Simulation summary

Task: estimate the DFT (r2SCAN) result for GeSi<sub>3</sub>Sn<sub>2</sub> in P2<sub>1</sub>, No. 4 (remark: doubtful: it includes the strain energy of another functional's geometry).
Answer: formation energy 0.26 eV/atom

Q: What does DFT (LDA) give for the titanium tin nitride Ti<sub>2</sub>SnN in R3m, No. 160 (remark: doubtful: it includes the strain energy of another functional's geometry)?
A: The formation energy is -1.35 eV/atom.

Q: What does rev-vdW-DF2 give for the point defect Hf<sub>Ti</sub> in Ti<sub>2</sub>RuAu intermetallic in P4/mmm, No. 123 (sublattice concentration 1/16) (remark: doubtful: it includes the strain energy of another functional's geometry)?
A: The substitution energy E<sub>sub</sub> is -0.17 eV.

Q: What does DFT (r2SCAN) give for a neutral Si vacancy (site 4 of 9) in Sn2Ge5Si9 in P1 (32-atom cell)?
A: The average outward displacement of the defect's nearest neighbors is -0.496 angstrom and the displacement d<sub>max</sub> of the most displaced host atom is 2.141 angstrom.

Q: What does DFT (PBEsol) give for Al<sub>3</sub>AsPSb in C222<sub>1</sub>, No. 20?
A: The directionally averaged hole effective mass (harmonic mean) is 0.288 m_e, the Hill-averaged shear modulus G<sub>H</sub> is 37.00 GPa, the VRH Young's modulus is 94.19 GPa, the Poisson's ratio ν<sub>H</sub> in the Hill approximation is 0.273 and the Vickers hardness (empirical model) is 5.587 GPa.

Q: What does r²SCAN+D3(BJ) give for HfS2 in R-3m?
A: The mean atomic volume is 22.9 Å³/atom.

Q: What does DFT (PBEsol) give for Ti5IrGa2 in I4/mmm?
A: The density of electronic states g(E) within roughly 0.4 eV on either side of the Fermi level is 0.826 states/eV per atom.

Task: estimate the hybrid DFT (HSE06) result for the (001) surface of Fe2Pd6Cu in Fmmm (11.6 Å film).
Answer: magnetic moment 1.03 μB/atom

Task: estimate the r²SCAN+D3(BJ) result for a sheet of TiSTe in R-3m (1 layer).
Answer: energy of cleavage 0.39 J m⁻²

Task: estimate the DFT (r2SCAN) result for a neutral Cu-on-Ni antisite in NiCu4 in I4/mmm (25-atom cell, Ni-rich) (remark: doubtful: the cells may be in different spin or electronic states, so their differences needn't come from the stated change).
Answer: formation energy -0.18 eV

Task: estimate the hybrid DFT (HSE06) result for Mg3In2Sn3 in P-1 (remark: doubtful: this method may have relaxed the cell to another structure than the given one).
Answer: density of electronic states g(E) within roughly 0.4 eV on either side of the Fermi level 0.360 states/eV per atom

Task: estimate the DFT (PBEsol) result for Ta<sub>3</sub>Ir<sub>4</sub>Al intermetallic in P4/mmm, No. 123.
Answer: mean atomic volume 15.0 Å³/atom

Task: estimate the hybrid DFT (HSE06) result for the (100) face of Zr<sub>2</sub>Zn<sub>3</sub> intermetallic in Fdd2, No. 43 (9.3 Å slab).
Answer: work function Φ 3.70 eV

Q: What does hybrid DFT (HSE06) give for the point defect Zn<sub>Co</sub> (site 1 of 3) in lanthanum cobalt nickel silicide La<sub>2</sub>Co<sub>3</sub>NiSi<sub>4</sub> in C222, No. 21 (sublattice concentration 1/9)?
A: The density of electronic states g(E) within roughly 0.4 eV on either side of the Fermi level is 0.279 states/eV per atom, the DOS spin polarization near E<sub>F</sub> is -0.49 % and the highest spin moment of any atom is 1.891 μB.

Task: estimate the DFT (r2SCAN) result for the point defect Cd<sub>Si</sub> in orthorhombic platinum monosilicide in Pnma, No. 62 (sublattice concentration 1/16).
Answer: lattice parameter a 5.657 angstrom, unit-cell parameter b 3.594 angstrom, c lattice constant 6.011 angstrom, average distance from the impurity site to the 8 nearest atoms 2.756 angstrom and per-atom volume change ΔV/V<sub>0</sub> 1.376 %

In the lab, Si (Cmcm) shows a band gap of 1.29 eV (powder, optical absorption edge).
Task: estimate the HISS result for open-framework elemental silicon (Si24).
Answer: calculated largest energy gap near the Fermi level 1.293 eV and calculated HOMO-LUMO gap 1.293 eV

Task: estimate the hybrid DFT (HSE06) result for a thin film exposing the (0001) face of Ir<sub>4</sub>Co intermetallic (slab thickness ca. 11 Å, Miller indices {111} in the underlying cubic lattice, Pt substitution at the outermost Ir positions) (remark: doubtful).
Answer: work function Φ 5.57 eV

Task: estimate the hybrid DFT (HSE06) result for the point defect Ge<sub>Al</sub> in ScNiAl intermetallic in P31m, No. 157 (sublattice concentration 1/9).
Answer: density of electronic states g(E) within roughly 0.4 eV on either side of the Fermi level 0.499 states/eV per atom

Task: estimate the DFT (r2SCAN) result for the (100) face of lanthanum cobalt silicide LaCoSi<sub>3</sub> in I4mm, No. 107 (8.3 Å slab).
Answer: work function Φ 3.87 eV

Q: What does HISS give for the (101) face of Y<sub>3</sub>CuZn<sub>2</sub> intermetallic in P4/mmm, No. 123 (6.6 Å slab)?
A: The calculated energy gap is 0.00 eV.

Q: What does hybrid DFT (HSE06) give for Ti<sub>3</sub>NbCo<sub>4</sub>Cu<sub>2</sub> intermetallic in Amm2, No. 38 (remark: doubtful: the cell and its end members may not have kept one structure)?
A: The enthalpy of mixing ΔH<sub>mix</sub> from the P4/mbm end members Ti<sub>2</sub>Co<sub>2</sub>Cu and Nb<sub>2</sub>Co<sub>2</sub>Cu is -2.213 meV atom⁻¹.

Q: What does PET-OMat-S (machine-learned potential) give for the neutral point defect Ni<sub>V</sub> in VNi intermetallic in P4/nmm, No. 129 (32-atom cell, Ni-rich growth conditions)?
A: The formation energy is 0.42 eV.

Task: estimate the DFT (PBEsol) result for the (110) face of zirconium platinum gallium antimonide Zr<sub>2</sub>Pt<sub>2</sub>GaSb in I-42d, No. 122 (4.4 Å slab).
Answer: surface formation energy 1.78 J m⁻²

Q: What does r²SCAN+SOC give for the neutral point defect V<sub>Si</sub> in platinum gallium silicide Pt<sub>4</sub>GaSi in P4/mmm, No. 123 (24-atom supercell, referenced to the pure elements) (remark: doubtful: it includes the strain energy of another functional's geometry)?
A: The formation energy is 3.60 eV.